Computed values

Q: What does HISS give for Sn2Pb2Se3Te in Cm, monoclinic?
A: The volume is 29.9 Å³ per atom.

Task: estimate the DFT (r2SCAN) result for TaW2C2 in Immm.
Answer: volume 12.0 Å³ per atom

Q: What does PET-OMat-S (machine-learned potential) give for TaRuVO6 in P42nm, tetragonal?
A: The volume is 11.3 Å³ per atom.

Task: estimate the TM result for Ba2SrO3 in Cmcm (at 4.5 GPa).
Answer: volume 18.2 Å³ per atom

Q: What does DFT-LDA give for LaPd5Sn2 in I4/mmm?
A: The volume is 17.5 Å³ per atom.

Task: estimate the PET-OMAD-S (machine-learned potential) result for In2NaKBr4 in P2/m, monoclinic.
Answer: volume 32.8 Å³ per atom

Q: What does r²SCAN-L give for Pt3Rh in Pmmm, orthorhombic?
A: The volume is 15.3 Å³ per atom.

Q: What does DFT (PBEsol) give for In2ScYN4 in C2/m, monoclinic?
A: The volume is 12.6 Å³ per atom.

Q: What does MACE-MPA-0 (machine-learned potential) give for ZrNa2RbKS3Se in Cm, monoclinic (remark: doubtful: the cells may differ in a second way, such as a distortion that only some of them made, so their differences needn't come from the stated change)?
A: The volume is 35.9 Å³ per atom.

Task: estimate the PET-OMat-S (machine-learned potential) result for Au3Mg2Ca in P4/mmm, tetragonal.
Answer: volume 20.0 Å³ per atom

Q: What does DFT (PBEsol) give for In2Ag2Se3S in Pm, monoclinic (under uniaxial strain of +1% in the [010] direction)?
A: The volume is 26.7 Å³ per atom.

Q: What does DFT-LDA give for ZnSr2Te2F2 in P-4m2, tetragonal?
A: The volume is 22.2 Å³ per atom.

Q: What does PET-OMat-S (machine-learned potential) give for chalcopyrite silver gallium telluride (biaxially strained by +3% in the (110) plane)?
A: The volume is 32.9 Å³ per atom.
In experiments on unstrained AgGaTe2 (I-42d), the volume is 29.51 Å³/atom (diffraction).

Task: estimate the MS2 result for Pd2GeSi in Fm-3m.
Answer: volume 14.4 Å³ per atom

Q: What does DFT (r2SCAN) give for AlInPd2 in P4/mmm, tetragonal?
A: The volume is 15.8 Å³ per atom.

Task: estimate the DFT-LDA result for HfSnSe4 in P2/m.
Answer: volume 24.3 Å³ per atom